Simulation summary

With PET-OMAD-S (machine-learned potential), we obtain for SrCa2Ga4 (space group Immm, #71) an enthalpy of formation of -0.49 eV/atom.
With PET-OMat-S (machine-learned potential), we obtain for pyrite-type magnesium peroxide (-3% (001) biaxial strain) a cell volume per atom of 9.4 A^3/atom.
With PET-OMAD-S (machine-learned potential), we obtain for Cd2SSe (space group P-4m2, #115) (+4.5% biaxial (110) strain at constant perpendicular cell length) an E_strained − E_unstrained of 35.10 meV/atom and a mean biaxial stress (tension positive) of 4.346 GPa.
Calculations on LuTaAs2 (space group P63/mmc, #194) with r2SCAN yield a softest optical mode frequency at q = 0 (negative if unstable) of 63.84 cm⁻¹.
With HSE06, we obtain for CaAuAl (space group P-62m) (on the lattice of CaCuAl) a DOS within ~0.2 eV of E_F of 0.450 states/eV per atom.
Calculations on BeZn2S2Te (space group Imm2, #44) with r2SCAN (remark: without LO-TO splitting) yield a highest optical phonon frequency at Γ of 518 cm⁻¹.
With r2SCAN, we obtain for AuCuGa2Te4 (space group I-42m) (remark: without LO-TO splitting) a highest optical phonon frequency at Γ of 216 cm⁻¹.
Calculations on Mg3ZnS4 (space group R-3m, #166) with PBEsol yield a cell volume per atom of 17.0 A^3/atom.
Calculations on B2 NiMn (space group Pm-3m) (+4.5% uniaxial strain along [111]) with PBEsol (remark: without LO-TO splitting) yield a highest optical phonon frequency at Γ of 261 cm⁻¹.
With B3LYP, we obtain for PbGaAlSe4 (space group P4/nbm, #125) a softest optical mode frequency at q = 0 (negative if unstable) of -26.59 cm⁻¹.
Calculations on Ag2Ga2SSe3 (space group C2) (+1.6% biaxial strain in the (001) plane, other dimensions held) with SevenNet-0 (machine-learned potential) yield an E_strained − E_unstrained of 4.019 meV/atom and a mean biaxial stress (tension positive) of 1.576 GPa.
With PBEsol, we obtain for Ti4Pt4In2BiSb (space group I-4, #82) a speed of sound (longitudinal, polycrystalline) of 4.449 km s⁻¹, a transverse elastic wave velocity in the polycrystal of 2.211 km s⁻¹ and an elastic-constant Debye temperature T_D of 273.0 K.
Calculations on BaScLiSSe2 (space group Cmcm, #63) (+1% (100) biaxial strain) with r2SCAN yield a static k value of 17.8.
With PET-OMat-S+D3(BJ) (machine-learned potential), we obtain for Mg2ZnI6 (space group C2/m, #12) a softest optical mode frequency at q = 0 (negative if unstable) of 44.15 cm⁻¹.
Experimentally, unstrained NbIr3 (Pm-3m) has a volume of 14.75 Å³/atom (diffraction). With AM05, we obtain for NbIr3 (space group Pm-3m, #221) (+2.25% (001) biaxial strain) a cell volume per atom of 15.0 A^3/atom.
Calculations on NiAgZn5 (space group P4/mmm, #123) with MACE-MPA-0 (machine-learned potential) yield a VRH shear modulus G of 17.34 GPa, an E_Hill of 48.61 GPa, an elastic tensor component C11 of 124.3 GPa, an elastic tensor component C12 of 40.25 GPa, an elastic tensor component C13 of 80.30 GPa and an elastic tensor component C33 of 95.87 GPa.